Simulation summary

## B1 MgO, +2.4% (110) biaxial strain
r2SCAN results
atomic volume: 9.6 Å³ per atom
experiment: unstrained MgO (Fm-3m): volume 9.35 Å³/atom (300 K, diffraction)

## Cd3HgS4 (R3m)
AM05 results
atomic volume: 24.8 Å³ per atom

## Sc2AuAg3 (P4mm)
r2SCAN+rVV10 results
atomic volume: 18.2 Å³ per atom

## Zn4BeS3Te2 (No. 160)
r2SCAN+D3(BJ)-ATM results
atomic volume: 21.7 Å³ per atom

## CuRuNbTa (No. 10)
LDA results
atomic volume: 14.8 Å³ per atom

## SnCaS2 (No. 129), relaxed from P21/m
PBEsol results
atomic volume: 23.2 Å³ per atom

## MgAgCaSi2 (No. 119)
LDA results
atomic volume: 18.9 Å³ per atom

## BaIn2P2 (P63/mmc)
PET-OMat-S (machine-learned potential) results
atomic volume: 28.7 Å³ per atom
experiment: BaIn2P2 (P21/m): volume 26.92 Å³/atom (90 K, diffraction)